Simulation summary

We ran PBEsol on Y4N3 (space group R-3m, rhombohedral) (P = 16 GPa) and found that its volume is 15.1 Å³ per atom.
We ran PET-OMat-S (machine-learned potential) on lanthanum oxyorthosilicate (space group C2/c, monoclinic) (biaxially strained by +1.5% in the (001) plane) and found that its volume is 16.9 Å³ per atom.
We ran CHGNet 0.3.0 (machine-learned potential) on silver indium telluride (space group I-42d, tetragonal) and found that its volume is 35.3 Å³ per atom. As measured, AgInTe2 (I-42d) has a volume of 33.02 Å³/atom (diffraction).
We ran rev-vdW-DF2 on Ga2B2N3P (space group R3m, rhombohedral) and found that its volume is 10.3 Å³ per atom.